DFT results

| formula | symmetry | system | functional | result | experiment |
|---|---|---|---|---|---|
| Be2La2O5 | C2/c | - | hybrid DFT (HSE06) | theoretical maximum gap around the Fermi energy 5.750 eV; theoretical energy separation between the highest filled and lowest empty states 5.750 eV | - |
| tetragonal Rb$_2$NbSeCl$_5$ | I4mm, no. 107 | - | BEEF-vdW | theoretical maximum gap around the Fermi energy 1.573 eV; theoretical energy separation between the highest filled and lowest empty states 1.573 eV | - |
| triclinic BaCdP$_2$O$_7$ | P$\bar{1}$, no. 2 | Ca$_\text{Ba}$ defect, 1 out of 4 | DD-RSH-CAM | theoretical maximum gap around the Fermi energy 8.161 eV; theoretical energy separation between the highest filled and lowest empty states 8.161 eV | - |
| monoclinic Cu$_2$CdSiS$_2$Se$_2$ | C2, no. 5 | - | GW (G₀W₀@r2SCAN) | theoretical maximum gap around the Fermi energy 1.469 eV; theoretical energy separation between the highest filled and lowest empty states 1.469 eV | - |
| YInO3 | P63cm | Gd substituting for Y (site 2 of 2), 1 in 6 | DSH | theoretical maximum gap around the Fermi energy 4.700 eV; theoretical energy separation between the highest filled and lowest empty states 4.700 eV; net spin magnetic moment per cell 7 μ_B; largest atomic spin magnetic moment 6.921 μ_B | undoped YInO3 (P63cm): band gap = 3.8 eV (powder, diffuse reflectance edge) |
| monoclinic Sc$_2$S$_3$ | C2/c, no. 15 | neutral V$_\text{Sc}$ defect (site 1 of 2), 30-atom supercell | DD-RSH-CAM | theoretical maximum gap around the Fermi energy 1.437 eV; theoretical energy separation between the highest filled and lowest empty states 0.000 eV; net spin magnetic moment per cell 1 μ_B; largest atomic spin magnetic moment 0.330 μ_B | Sc2S3 (Fddd): optical gap = 2.53 eV (at an unstated temperature, by diffuse reflectance, on a powder) |
| monoclinic ordered GaP$_{0.125}$As$_{0.75}$Sb$_{0.125}$ | Pm, no. 6 | neutral V$_\text{Ga}$ defect (site 3 of 8), 32-atom supercell | hybrid DFT (HSE06) | theoretical maximum gap around the Fermi energy 0.791 eV; theoretical energy separation between the highest filled and lowest empty states 0.000 eV | - |
| orthorhombic MgSiO$_3$ perovskite | - | Ge$_\text{Mg}$ defect, 1 out of 8 | mBEEF | theoretical maximum gap around the Fermi energy 4.488 eV; theoretical energy separation between the highest filled and lowest empty states 4.488 eV | undoped MgSiO3 (enstatite, Pbca): band gap = 8.8 eV (300 K, normal-incidence specular reflectance) |